crystal  space group  system  functional  remark  result  experiment
Au2AgCu  Cmmm  -  HSE03+SOC  -  density of electronic states g(E) within roughly 0.2 eV on either side of the Fermi level 0.250 states/eV per atom; mean Fermi speed 12.06 10⁵ m/s  -
TaRh2  Cmmm  +1.6% biaxial strain in the (001) plane, other dimensions held  rVV10  -  density of electronic states g(E) within roughly 0.2 eV on either side of the Fermi level 0.495 states/eV per atom  -
orthorhombic Nb2VCN2  Amm2  using the TaNb2CN2 cell parameters  optB88-vdW  -  density of electronic states g(E) within roughly 0.2 eV on either side of the Fermi level 0.560 states/eV per atom  -
tetragonal Ir2CaSiP  I4mm  using the CaCo2SiP cell parameters  LDA  -  density of electronic states g(E) within roughly 0.2 eV on either side of the Fermi level 0.321 states/eV per atom  -
tetragonal Pt2RhMo3  P4/mmm  using the Ta3RhPt2 cell parameters  GGA-PBEsol  -  density of electronic states g(E) within roughly 0.2 eV on either side of the Fermi level 0.939 states/eV per atom; Drude ħω_p (rms average over x, y and z) 4.984 eV; basal-plane Drude plasma energy ħω_p 5.388 eV; direction-averaged resistivity scaling figure of merit (ρ0λ) 9.974 10⁻¹⁶ Ω m²; ρ0λ within the basal plane 8.584 10⁻¹⁶ Ω m²; ρ0λ along c 14.76 10⁻¹⁶ Ω m²  -
TaW2Ga  P4/mmm  -  LDA  -  density of electronic states g(E) within roughly 0.2 eV on either side of the Fermi level 0.701 states/eV per atom; mean Fermi speed 3.592 10⁵ m/s  -
Sr2AgAuNi2Si4  C222  -  r²SCAN  -  density of electronic states g(E) within roughly 0.2 eV on either side of the Fermi level 0.521 states/eV per atom  -
monoclinic Cu5Ge  C2/m  -  HSE  -  density of electronic states g(E) within roughly 0.2 eV on either side of the Fermi level 0.216 states/eV per atom  -
tetragonal AlGa3Ba  I4mm  -  GGA-PBEsol  -  density of electronic states g(E) within roughly 0.2 eV on either side of the Fermi level 0.298 states/eV per atom  -
Zr3TiO  Pm-3m  -  r²SCAN  -  density of electronic states g(E) within roughly 0.2 eV on either side of the Fermi level 0.787 states/eV per atom  -
tetragonal AuRu2Sc3  P4/mmm  -  GGA-PBEsol  -  density of electronic states g(E) within roughly 0.2 eV on either side of the Fermi level 0.417 states/eV per atom; Voigt–Reuss–Hill shear modulus 61.76 GPa; aggregate Young's modulus Y (VRH) 162.1 GPa; elastic stiffness c11 250.6 GPa; elastic stiffness c12 92.36 GPa; elastic stiffness c13 97.61 GPa  -
Zr3Zn  Pm-3m  -  LDA  -  density of electronic states g(E) within roughly 0.2 eV on either side of the Fermi level 0.871 states/eV per atom  -
tetragonal ZrHfCO  P4/mmm  -  HSE  -  density of electronic states g(E) within roughly 0.2 eV on either side of the Fermi level 0.282 states/eV per atom; mean Fermi speed 9.439 10⁵ m/s  -
AlPt2Zn2Ga2  R-3m  -  GGA-PBEsol  -  density of electronic states g(E) within roughly 0.2 eV on either side of the Fermi level 0.298 states/eV per atom  -
Na2TiCrTe4  P2/m  -  TM  doubtful  density of electronic states g(E) within roughly 0.2 eV on either side of the Fermi level 0.372 states/eV per atom  -
tetragonal NiRh  P4/mmm  -  HSE03  -  density of electronic states g(E) within roughly 0.2 eV on either side of the Fermi level 0.805 states/eV per atom; mean Fermi speed 5.841 10⁵ m/s  -
tetragonal ZnAuTi2  I4/mmm  -  LDA (VWN)+SOC  -  density of electronic states g(E) within roughly 0.2 eV on either side of the Fermi level 1.108 states/eV per atom; mean Fermi speed 3.710 10⁵ m/s  -
Ta4Mo  R-3m  -  optB86b-vdW  -  density of electronic states g(E) within roughly 0.2 eV on either side of the Fermi level 1.078 states/eV per atom  -
hexagonal PdSrP  P6_3/mmc  -  r²SCAN  -  density of electronic states g(E) within roughly 0.2 eV on either side of the Fermi level 0.527 states/eV per atom  -
niobium  -  (001) biaxial strain, ε = +1%  GGA-PBEsol  -  density of electronic states g(E) within roughly 0.2 eV on either side of the Fermi level 1.528 states/eV per atom; mean Fermi speed 5.571 10⁵ m/s; Drude ħω_p (rms average over x, y and z) 9.337 eV; basal-plane Drude plasma energy ħω_p 9.267 eV; c-axis Drude plasma frequency 9.476 eV; direction-averaged resistivity scaling figure of merit (ρ0λ) 3.856 10⁻¹⁶ Ω m²  unstrained Nb (Im-3m): plasma energy 7.21 eV (from infrared Drude fit, optical), product of resistivity and mean free path 3.72 10⁻¹⁶ Ω m² (the material constant of Mayadas et al.)
hexagonal CoTiSi  P-62m  uniaxial strain ∥ [11-20]: +2.4%, transverse dimensions constant  rSCAN  -  density of electronic states g(E) within roughly 0.2 eV on either side of the Fermi level 0.706 states/eV per atom  -
tetragonal CuPtPd2  P4/mmm  -  HSE  -  density of electronic states g(E) within roughly 0.2 eV on either side of the Fermi level 0.883 states/eV per atom; mean Fermi speed 4.004 10⁵ m/s; Voigt–Reuss–Hill shear modulus 48.04 GPa; aggregate Young's modulus Y (VRH) 132.5 GPa; elastic stiffness c11 312.2 GPa; elastic stiffness c12 107.0 GPa  -
tetragonal RhZrSc4  P4/mmm  -  HISS  -  density of electronic states g(E) within roughly 0.2 eV on either side of the Fermi level 0.771 states/eV per atom  -
ε-SnCu3  Pmmn  (001) biaxial strain, ε = +1.6%  optB86b-vdW  -  density of electronic states g(E) within roughly 0.2 eV on either side of the Fermi level 0.257 states/eV per atom  -